First-principles data

formula & symmetry & measured & functional & formation energy [eV per atom] \\
\hline
MgAlAsSe & Pmm2 & - & HSE06 & -0.99 \\
Li$_{3}$MnF$_{6}$ & P1, #1 & - & r²SCAN+U & -3.02 \\
TiSiTe & P$\bar{3}$m1, #164 & - & optB86b-vdW & -0.44 \\
Sc$_{2}$SnSe$_{4}$ & Pnma, #62 & - & r²SCAN+rVV10 & -1.52 \\
Sc$_{2}$SiS & R$\bar{3}$m, #166 & - & r2SCAN & -1.42 \\
Ag2F & R-3m & Ag2F (P-3m1): formation enthalpy = -211 kJ/mol (298.15 K) & r2SCAN & -0.85 \\
NaCaTi$_{2}$W$_{2}$Co$_{4}$GeAs$_{5}$ & Pm, #6 & - & r2SCAN & -0.57 \\
In(TeO$_{3}$)F & P2$_{1}$/c, #14 & - & r2SCAN & -1.72 \\
RbTi$_{3}$Bi$_{5}$ & P6/mmm, #191 & - & r²SCAN+rVV10 & -0.36 \\
W$_{2}$CuGaAl$_{4}$ & P4$_{2}$/mcm, #132 & - & r2SCAN & -0.15 \\
Pb$_{2}$AsS & R$\bar{3}$m, #166 & - & r²SCAN+rVV10 & -0.26 \\
Dy$_{2}$IrAg & Fm$\bar{3}$m, #225 & - & r2SCAN & -0.68 \\
MgTiIr2 & Fm-3m & - & r2SCAN & -0.86 \\
SrAl$_{4}$O$_{7}$ & C2/c, #15 & - & r2SCAN & -3.32 \\
HfNb$_{3}$Zn & I4mm, #107 & - & r2SCAN & -0.07 \\
TaIr & P4/mmm, #123 & - & r2SCAN & -0.65 \\
ordered SnSb$_{0.5}$As$_{1.5}$ & Immm, #71 & - & LDA & -0.04 \\
RuO2 & Pbcn & RuO2 (P42/mnm): formation enthalpy = -305.1 kJ/mol, or -1.054 eV/atom (298 K, Kubaschewski thermochemical tables) & r²SCAN+rVV10 & -1.19 \\
Ba$_{2}$Nd$_{7}$P$_{6}$ & R$\bar{3}$m, #166 & - & PBEsol & -1.22 \\
orthorhombic PbPtO2 & #74 & - & r²SCAN+rVV10 & -0.93 \\
ordered K$_{0.5}$Na$_{0.5}$Cu$_{3}$S$_{2}$ & C2/m, #12 & - & r²SCAN+rVV10 & -0.54 \\
AuPbBi & P4/nmm, #129 & - & optB86b-vdW & 0.00 \\
CsCuO & I4$_{1}$/acd, #142 & - & r²SCAN+U & -1.09 \\
Mg$_{3}$Si(BO$_{3}$)$_{2}$(CO$_{3}$)$_{2}$ & C2, #5 & - & r²SCAN+rVV10 & -2.43 \\